Crystal; Symmetry; System; Method; Volume per atom [Å³/atom]; measured
rhombohedral Mg2O6TiZr; R3, rhombohedral; 2/2 SL; rigid-ion Morse (force field); 11.0; -
tetragonal CuP2U; P4/nmm, tetragonal; -; r2SCAN meta-GGA; 17.1; -
Sc3Ru2Fe; Cmmm; -; PET-OMat-S (machine-learned potential); 16.5; -
rhombohedral niobium diboride (NbB2); R-3m, rhombohedral; -; MACE-MPA-0 (machine-learned potential); 10.0; -
tetragonal copper(I) tetrabromoaluminate (CuAlBr4); I-4, tetragonal; -; HSE06 hybrid DFT; 32.0; CuAlBr4 (P-42c): volume 29.04 Å³/atom (293 K, diffraction)
orthorhombic Ge4NiPt; P21212, orthorhombic; 2/2 SL; HISS; 16.2; -
tetragonal CaGePd2Si; P4/nmm, tetragonal; -; MACE-MPA-0 (machine-learned potential); 18.5; -
tetragonal La6LuO2Y; P4/mmm, tetragonal; 1/1 SL; r2SCAN meta-GGA; 27.8; -
orthorhombic Ge2LuY; Pmma, orthorhombic; 1/1 SL; r2SCAN meta-GGA; 21.9; -
monoclinic Ir4VW; P2/m, monoclinic; 1/1 SL; r2SCAN+D3(BJ); 14.1; -
orthorhombic GeIr; Pnma, orthorhombic; -; optB86b-vdW; 16.0; volume 15.37 Å³/atom (diffraction)
rhombohedral LaNOSr; R3m, rhombohedral; -; DFT (PBEsol); 17.7; -
orthorhombic IrRhW2; Pmma, orthorhombic; 1/1 SL; r2SCAN meta-GGA; 14.8; -
CoAu2Ni2; I4mm; -; EAM (force field); 13.4; -
L12 Pt3Ti; -; -; DFT (PBEsol); 14.8; volume 14.80 Å³/atom (diffraction)
rhombohedral CuIn2Ni5; R-3m, rhombohedral; -; PET-OMat-S (machine-learned potential); 13.2; -